Calculated properties

* delafossite AgScO2 [R-3m]: DFT-r2SCAN average volume per atom 13.8 A^3/atom
* SrCaNb2O6 [#123]: MACE-MPA-0 (machine-learned potential) average volume per atom 13.4 A^3/atom
* C5H6N2O4 [P-1]: rVV10 average volume per atom 9.3 A^3/atom [observed: volume = 9.88 Å³/atom (293 K, diffraction)]
* Hg3TeSe2 [Cmc21]: DFT-PBEsol average volume per atom 30.8 A^3/atom
* CdGeN2 [R-3m]: optPBE-vdW average volume per atom 17.0 A^3/atom
* TiRu2Al [#123]: PET-OMat-S (machine-learned potential) average volume per atom 14.1 A^3/atom
* Mn2Fe3Pt2Ni [#25]: DFT-r2SCAN (remark: not the ground state) average volume per atom 13.6 A^3/atom
* Ti2Rh [#139]: DFT-r2SCAN average volume per atom 15.3 A^3/atom